Simulation summary

Within r2SCAN, La4ZrSi2O12 (space group No. 148) (-2.4% biaxial strain parallel to (0001)) is found to have a length of lattice vector a of 5.289 angstrom, a unit-cell parameter c of 27.00 angstrom, a calculated density of 6.814 g cm⁻³, a mean NN distance of 1.943 angstrom, a shortest bond length from Si to its first coordination sphere of 1.739 angstrom and a longest center-to-vertex distance in the Si coordination polyhedron of 1.843 angstrom.
Within PBEsol, ordered Si0.5Ge0.5O2 (space group No. 65) is found to have an enthalpy of formation of -2.2 eV/atom.
Within HSE06@PBE, GeHf2N4 (space group No. 11) is found to have a calculated smallest direct gap of 2.650 eV.
ZrSiO4 (space group F-43m) was studied in SevenNet-0 (machine-learned potential), where its isotropic shear modulus μ (Hill approximation) equals 19.31 GPa, its Hill Young's modulus E_H equals 54.65 GPa, its C11 equals 125.3 GPa, its C12 equals 98.45 GPa, its C44 equals 24.60 GPa and its ν_VRH equals 0.415. Experiment gives ZrSiO4 (phase not stated) a Young's modulus of 195 GPa (298 K) and a Poisson's ratio of 0.25 (298 K). Experiment gives ZrSiO4 (zircon, I41/amd) a shear modulus of 98.5 GPa (293 K, resonant ultrasound spectroscopy).